V₅Ge₃ (I4/mcm, #140) by r²SCAN+D3 (remark: in its own antiferromagnetic order) → net magnetic moment 0.00 μB per atom
Gd₅Si₃ (P6₃/mcm, #193) by BEEF-vdW → net magnetic moment 4.70 μB per atom
Co2FeSi (Fm-3m) by r²SCAN+D3 → net magnetic moment 1.49 μB per atom [experiment: saturation moment per atom 1.492 μB (L2_1 Heusler, 5 K, SQUID magnetometry)]
cubic Laves phase ZrFe₂ by LDA → net magnetic moment 0.19 μB per atom [experiment: saturation moment per atom 1.047 μB (4.2 K, saturation magnetization)]
cubic NbC by revTPSS → net magnetic moment 0.00 μB per atom
C15 HfCo₂ by r²SCAN+rVV10 → net magnetic moment 0.68 μB per atom
CsCl-type LuIr by vdW-DF3-opt2 → net magnetic moment 0.00 μB per atom
orthorhombic CuGeO₃ by PBE (remark: in its own antiferromagnetic order) → net magnetic moment 0.00 μB per atom
rocksalt SmTe, 4f electrons in the valence by PBE0 → net magnetic moment 3.00 μB per atom
Li₃NiCoMnO₆ (C2, #5) by B3LYP (remark: in its own antiferromagnetic order) → net magnetic moment 0.00 μB per atom
CeRhAs (Pnma) by RPBE → net magnetic moment 0.00 μB per atom
MgFe₂O₄ (Imma, #74) by PBE0 → net magnetic moment 0.00 μB per atom [experiment: MgFe2O4 (spinel, Fd-3m): saturation moment per atom 0.157 μB (0 K)]
Cr (Im-3m) by rev-vdW-DF2 (remark: in its own antiferromagnetic order) → net magnetic moment 0.00 μB per atom
C15 YFe₂ (Fd3̄m, #227) by r²SCAN0 → net magnetic moment 1.29 μB per atom [experiment: saturation moment per atom 0.9667 μB (4.2 K, saturation magnetization)]
dwornikite (NiSO₄·H₂O) by PBEsol (remark: in its own antiferromagnetic order) → net magnetic moment 0.00 μB per atom
zircon GdVO₄ by PBE (remark: in its own antiferromagnetic order) → net magnetic moment 0.00 μB per atom
perovskite KCuF₃ (I4/mcm, #140) by revPBE+D3 (remark: in its own antiferromagnetic order) → net magnetic moment 0.00 μB per atom
cubic GaV₄Se₈ by r2SCAN → net magnetic moment 0.38 μB per atom [experiment: GaV4Se8 (rhombohedral distorted lacunar spinel, R3m): saturation moment per atom 0.06538 μB (1.8 K, SQUID magnetometry)]
YbAs (Fm-3m) by AM05 → net magnetic moment 0.00 μB per atom
orthorhombic perovskite SmFeO₃ by rev-vdW-DF2 (remark: in its own antiferromagnetic order; 4f moments left out) → net magnetic moment 0.00 μB per atom [experiment: saturation moment per atom 0.0082 μB (orthoferrite, in a saturating field, weak ferromagnetic moment of canted antiferromagnet)]
pyrite-type MnSe2 (Pa-3) by LAK (remark: in its own antiferromagnetic order) → net magnetic moment 0.00 μB per atom [experiment: MnSe2 (P-3m1): saturation moment per atom 1.3 μB (monolayer, film, approximate, MBE-grown on GaSe-seeded GaAs)]
Cs₂KMnF₆ (Fm3̄m, #225) by PBE0 → net magnetic moment 0.40 μB per atom
A15 Cr₃Ga by r²SCAN-L → net magnetic moment 0.00 μB per atom
fcc Sr by optB88-vdW → net magnetic moment 0.00 μB per atom